First-principles data

With r²SCAN+U, we obtain for rhombohedral BaEu₂(PO₄)₂ (R3̄m) an exchange constant A of 0.07 pJ/m.
Calculations on trigonal CsCaUCl₆ (P3̄1c) with r²SCAN+U yield an energy separation to the next valence band of the same spin of 0.00 eV.
Calculations on RbSnF3 (Pmmn) with r²SCAN+rVV10 yield an electron effective mass along a of 0.51 m_0, an electron effective mass along [010] of 0.67 m_0 and an electron effective mass along c of 20 m_0.
With r²SCAN shifted to the HSE06 gap, we obtain for monoclinic Na₂MnPuS₄ (P2/m) a n(0) of 2.52, an electronic dielectric constant of 6.34, a refractive index at 589 nm of 2.35, a static electronic birefringence of 0.481, a double refraction for 589 nm light of 0.359 and a photon energy at which the direct absorption coefficient reaches 1 μm⁻¹ of 1.43 eV.
Calculations on orthorhombic Rb₂CuCl₄ (Cmce) with r²SCAN+U+rVV10 yield a principal component of the electric field gradient at the rubidium site of -0.46 ×10²¹ V/m², an EFG asymmetry parameter η at the Rb site of 0.04, a Rb NQCC (absolute value) of 1.49 MHz, a highest zero-field quadrupole resonance frequency of the Rb nuclei of 0.747 MHz, a principal component of the electric field gradient at the copper site of -13.2 ×10²¹ V/m² and an EFG asymmetry parameter η at the Cu site of 0.02.
Measurements on In6S7 (P21/m) find a band gap of 0.64 eV (single crystal, electrical conductivity and Hall coefficient against temperature). With HSE06 hybrid DFT, we obtain for In6S7 (P21/m) a calculated E_g of 0.8 eV.
Calculations on the 193Ir Mössbauer spectrum of MgIrB (P-6m2) with r2SCAN meta-GGA yield an Ir isomer shift δ (vs. Ir metal) of 2.11 mm/s.
With r²SCAN+rVV10, we obtain for rhombohedral K₂SrSnCl₆ (R3) an avg. Bader vol. (K) of 21.7 Å^3, an avg. Bader vol. (Sr) of 18.9 Å^3, an avg. Bader vol. (Sn) of 22.7 Å^3 and an avg. Bader vol. (Cl) of 36.9 Å^3.
Calculations on tetragonal Sc₂O₂Se (I4/mmm) with r2SCAN meta-GGA yield a shear elastic modulus of 30.8 GPa, a tensile modulus of 84.2 GPa, a transverse contraction ratio of 0.37, a D_calc of 4.52 g cm⁻³, a K of 105 GPa and a universal anisotropic index of 33.
With r²SCAN+rVV10, we obtain for monoclinic C₇H₂AgI₃O₂ (P2₁/c) a stiffness coefficient c46 of 3.8 GPa.
Calculations on Sb5O7I (P21/c) with r²SCAN+rVV10 yield a principal component of the electric field gradient at the iodine site of 5.38 ×10²¹ V/m², an EFG asymmetry parameter η at the I site of 0.45, an I NQCC (absolute value) of 89.5 MHz and a highest zero-field quadrupole resonance frequency of the I nuclei of 25.9 MHz.
Calculations on Ca5Cu2Ir2O12 (P1) with r²SCAN+U yield an avg. Bader vol. (Ca) of 11.7 Å^3, an avg. Bader vol. (Cu) of 11.4 Å^3, an avg. Bader vol. (Ir) of 11.1 Å^3 and an avg. Bader vol. (O) of 13.7 Å^3.
Calculations on monoclinic RbNaInCl₃ (P2₁/m) with r²SCAN+rVV10 yield an atomic volume of 33 Å³/atom.
Calculations on rhombohedral FrPaAs₂ (R3̄m) with r²SCAN+rVV10 yield a 6d-projected electron count per Pa site in the occupied bands of 2.8, a 5f-projected electron count per Pa site in the occupied bands of 1.6, a VBM-referenced center of mass of the occupied Pa 5f partial DOS of -0.53 eV, a 4s-projected electron count per As site in the occupied bands of 1.5, a VBM-referenced center of mass of the occupied As 4s partial DOS of -9.28 eV and a 4p-projected electron count per As site in the occupied bands of 3.7.
Calculations on K2BiInO4 (P2/m) with r2SCAN meta-GGA yield a convex hull distance ΔE_hull of 82 meV/atom, a cohesion energy of 3.79 eV/atom, a D_calc of 6.05 g cm⁻³ and an energy of formation including the spin-orbit interaction of -1.515 eV/atom.
Calculations on rhombohedral V₇Zn (R3̄m) with r2SCAN meta-GGA yield a D(E_F) of 0.95 per eV per atom.